DFT results

When Ga2B2P3Sb (R3m) is calculated with HSE06 hybrid DFT, the theoretical smallest valence-to-conduction band gap at the same k-point is 1.263 eV.
When SrLa2Te2F4 (I4/mmm) is calculated with HISS, the theoretical smallest valence-to-conduction band gap at the same k-point is 1.636 eV, the harmonic average of the effective mass of holes over crystal directions is 0.401 m_0, the Hill-averaged shear modulus G_H is 40.60 GPa, the E_Hill is 102.7 GPa, the C11 is 127.8 GPa and the C12 is 51.98 GPa.
We ran DFT-LDA on B3NP2 (Imm2) (-1.5% uniaxial strain along [010]) and found that its theoretical smallest valence-to-conduction band gap at the same k-point is 1.109 eV.
We ran r2SCAN meta-GGA on K2Al2Se3Te (C2, No. 5) and found that its theoretical smallest valence-to-conduction band gap at the same k-point is 3.217 eV.
When CsLiCdO2 (P3m1, No. 156) is calculated with HSE06 hybrid DFT, the theoretical smallest valence-to-conduction band gap at the same k-point is 2.549 eV.
We ran HSE06 hybrid DFT on BaGaInS4 (P4/nbm, No. 125) and found that its theoretical smallest valence-to-conduction band gap at the same k-point is 3.835 eV.
When Li2PbGeS4 (I-42m) (+1.2% uniaxial strain along [001]) is calculated with DD-r²SCANH, the theoretical smallest valence-to-conduction band gap at the same k-point is 3.452 eV.
We ran evGW0@r²SCAN on Sr2Zn3CdO6 (C2, No. 5) and found that its theoretical smallest valence-to-conduction band gap at the same k-point is 2.618 eV.
We ran r²SCAN0 on Sc2Se3 (C2/m, No. 12) and found that its theoretical smallest valence-to-conduction band gap at the same k-point is 3.116 eV. Experimentally, Sc2Se3 (Fddd) has a band gap of 2.13 eV.
We ran DD-r²SCANH on PbZn2Te3 (Imm2, No. 44) and found that its theoretical smallest valence-to-conduction band gap at the same k-point is 2.437 eV.
We ran HSE06 hybrid DFT on BeZn4Se3Te2 (Imm2) (-1.5% uniaxial strain along [010], other dimensions held) and found that its theoretical smallest valence-to-conduction band gap at the same k-point is 2.350 eV.
When CdZrO3 (Pnma, No. 62) is calculated with evGW@r²SCAN, the theoretical smallest valence-to-conduction band gap at the same k-point is 4.217 eV.
We ran GGA-PBEsol on MgCu2SnSSe3 (Cm) (remark: doubtful: the gap is so narrow that the bands may be crossed or inverted) and found that its theoretical smallest valence-to-conduction band gap at the same k-point is 0.029 eV.
When Mg2CdHgTe4 (P3m1) is calculated with WC, the theoretical smallest valence-to-conduction band gap at the same k-point is 0.627 eV.
We ran DD-RSH-CAM on 3R-WS2 (-1.2% uniaxial strain along [1-100]) and found that its theoretical smallest valence-to-conduction band gap at the same k-point is 2.439 eV. Experiment gives unstrained WS2 (3R, R3m) a smallest direct gap of 2.06 eV (77 K, A exciton transition energy, exciton binding not added).
We ran HISS on InGa3AlSb5 (R3m, No. 160) and found that its theoretical smallest valence-to-conduction band gap at the same k-point is 0.859 eV and its harmonic average of the effective mass of holes over crystal directions is 0.143 m_0.
We ran mBJ on wurtzite ZnTe (P63mc, No. 186) and found that its theoretical smallest valence-to-conduction band gap at the same k-point is 2.485 eV. Experimentally, ZnTe (P63mc) has a band gap of 2.3 eV (nanostructure, micro-photoluminescence of single nanowires at room temperature).
When MgCd2Zn3Te6 (P3m1) is calculated with HSE06 hybrid DFT, the theoretical smallest valence-to-conduction band gap at the same k-point is 1.759 eV and the harmonic average of the effective mass of holes over crystal directions is 0.349 m_0.
We ran r2SCAN meta-GGA on RbAuSe (Cmcm, No. 63) (on the lattice of CsAuSe) and found that its theoretical smallest valence-to-conduction band gap at the same k-point is 2.252 eV.
We ran HSE06 hybrid DFT on MgSiO3 (C2/m, No. 12) and found that its theoretical smallest valence-to-conduction band gap at the same k-point is 6.892 eV. In experiments on MgSiO3 (enstatite, Pbca), the band gap is 8.8 eV (300 K, normal-incidence specular reflectance).
When CsH (P63/mmc, No. 194) is calculated with AM05, the theoretical smallest valence-to-conduction band gap at the same k-point is 2.111 eV. In the lab, CsH (Fm-3m) shows a band gap of 4.4 eV (at zero pressure).
When YSc4GaN6 (P-3m1) is calculated with HSE06 hybrid DFT, the theoretical smallest valence-to-conduction band gap at the same k-point is 2.193 eV.
When ZrSn2O6 (P-31m) (on the lattice of ZrGe2O6) is calculated with HSE06 hybrid DFT, the theoretical smallest valence-to-conduction band gap at the same k-point is 6.874 eV.
When Ca3TaN3 (Cmcm) is calculated with GGA-PBEsol, the theoretical smallest valence-to-conduction band gap at the same k-point is 0.770 eV.